Simulation summary

compound  symmetry  case  observed  method  remark  result
CaAg2La  Fm-3m  -  -  PET-OMAD-S (machine-learned potential)  -  volume 25.8 Å^3/atom
Nb8Sn  Fmmm  -  -  HSE06  -  volume 18.2 Å^3/atom
Co3TlAl2  P4/mmm  on the lattice of Co3GeAl2  -  HSE12  -  density of electronic states g(E) within roughly 0.2 eV on either side of the Fermi level 0.159 states/eV per atom
In2Al2PSb3  R3m  biaxially strained by -3% in the (0001) plane  -  HSE06  -  volume 28.4 Å^3/atom
A15 Nb3Ir  -  -  volume 16.92 Å³/atom (diffraction)  PBEsol  -  volume 16.7 Å^3/atom
YPd2Al  P63/mmc  P = 3 GPa  -  HSE12  -  lowest q = 0 optical phonon frequency ν_opt (minus sign if imaginary) 77.14 cm-1
Zr4C2SbTe  P-6m2  -  -  r2SCAN  doubtful: the average over energy may be far from the value at the Fermi level itself, and can even change the other way  density of electronic states g(E) within roughly 0.2 eV on either side of the Fermi level 0.361 states/eV per atom
KAgZn3O4  Cm  biaxially strained by +0.8% in the (010) plane  -  HSE06  -  theoretical bandgap energy 1.71 eV
rock-salt AlAs  Fm-3m  -  AlAs (F-43m): band gap 2.13 eV (indirect)  WC  -  theoretical bandgap energy 0.00 eV
H4SnP2F2  C2/m  -  -  HSE06+D3(BJ)  -  theoretical bandgap energy 2.15 eV
CaReF6  R-3  -  -  HSEsol  -  net magnetic moment μ 0.38 μB per atom
LiAu2SbS4  I-4  -  -  SOGGA11  -  hole conductivity effective mass (directional harmonic mean) 0.514 m_0
VMn2Cd  Cmmm  -  -  SevenNet-0 (machine-learned potential)  doubtful: it relaxed to a cell whose proportions differ from the given one's by over 8%  max. Γ phonon freq. (computed cell) 232.7 cm-1
Ta6C5  C2/m  +2% biaxial strain in the (001) plane, other dimensions held  -  PBEsol  -  density of electronic states g(E) within roughly 0.4 eV on either side of the Fermi level 0.329 states/eV per atom; strain energy Es 18.77 meV/atom; half-trace of the in-plane stress tensor (compression negative) 12.13 GPa
D022 NbGa3  -  uniaxial strain ∥ [001]: +0.8%  -  r2SCAN  -  uniaxial stress σ (positive in tension) 2.020 GPa
Ba2SrNSb  P4/mmm  -  -  HISS+SOC  -  theoretical bandgap energy 0.59 eV
Ti2CuAl  P4/mmm  -  -  r2SCAN  -  lattice parameter a 3.848 angstrom; lattice parameter c 4.038 angstrom; mass density 5.173 g/cm^3; mean nearest-neighbor separation 2.721 angstrom
Ca2SnPtO6  C2/m  -  -  PBEsol  -  hole conductivity effective mass (directional harmonic mean) 2.866 m_0; arithmetic mean of the Voigt and Reuss shear moduli 72.51 GPa; Hill-averaged Young's modulus 187.6 GPa; max. Γ phonon freq. (computed cell) 681.4 cm-1; ΔE_mix vs. Cmcm CaPtO3 and Cmcm CaSnO3 10.92 meV/atom; Poisson's ratio (Hill) 0.294
RuB  Immm  -  -  MGGAC  -  density of electronic states g(E) within roughly 0.2 eV on either side of the Fermi level 0.303 states/eV per atom; average band velocity magnitude at EF 6.295 10⁵ m/s
NbNiCuAl  P63mc  -  -  PBEsol  without LO-TO splitting  highest phonon wavenumber at q = 0 (without LO–TO splitting) 372 cm-1
Sc2SiGeS6  R3  on the lattice of Sc2SiGeSe6  -  DD-RSH-CAM  -  theoretical direct gap Eg,dir 2.752 eV
Ga7P3As3Sb  R3m  -1.2% uniaxial strain along [0001]  -  PBEsol  -  lowest q = 0 optical phonon frequency ν_opt (minus sign if imaginary) 33.03 cm-1
HfZrAuAg  P4mm  -  -  PBEsol  -  lowest q = 0 optical phonon frequency ν_opt (minus sign if imaginary) 112.9 cm-1; phonon-induced electrical resistivity parallel to the basal plane at 300 K 14.69 μΩ·cm; phonon-limited electrical resistivity ρc at 300 K 17.39 μΩ·cm; electron-phonon coupling constant λ 0.249; electron mean free path λ (300 K) 9.107 nm
MnAl  Pm-3m  -  MnAl (τ, P4/mmm): ordered moment 1.94 μB (for Mn)  M06-SX  -  density of electronic states g(E) within roughly 0.2 eV on either side of the Fermi level 0.203 states/eV per atom; spin polarization near the Fermi level -45.22 %; max. atomic spin moment ms 3.836 Bohr magnetons